## hafnium titanate(010) surface in P2_1/m, no. 11, 5.5 Å slab
DFT-PBE results
ionisation energy: 7.30 eV

## gallium mononitride, substitutional Al on the Ga site (Al_Ga), 1 of 24 replaced
DFT-r2SCAN results
lattice parameter a: 3.180 angstrom
c-axis length: 5.176 angstrom
average nearest-neighbor distance at the 4-coordinate dopant site: 1.896 angstrom
change in average atomic volume: -0.360 %

## TiPI in P3m1, no. 156, freestanding sheet, 1L
DFT-r2SCAN results
remark: doubtful: it includes the strain energy of another functional's geometry
E_f: -0.74 eV per atom

## Ga2TeSe in R3m, no. 160, freestanding sheet, 4 layers thick
PBE+D3 results
calculated energy band gap: 0.32 eV
measured: GaTe0.5Se0.5 (alloy, monoclinic, C2/m): band gap 1.8 eV (nanostructure, photoluminescence)